Simulation summary

crystal, symmetry, case, theory, calculated min. direct gap [eV], measured
ZnCd2SeTe2, Cmc2_1, "(010) facet, 3.8 Å slab", HSE06, 2.696, -
Hf3S4Se2, P31m, "sheet, 2-layer-thick film", HSEsol, 2.276, -
ordered Cd0.25Zn0.75O, I-42m, "(100) facet, 9.4 Å slab", HSEsol, 1.315, "Cd0.25Zn0.75O (alloy, P63mc): band gap 2.46 eV (film, near-band-edge luminescence)"
RbSiH3, P21/m, "(001) surface, 13.2 Å film", LDA, 2.043, -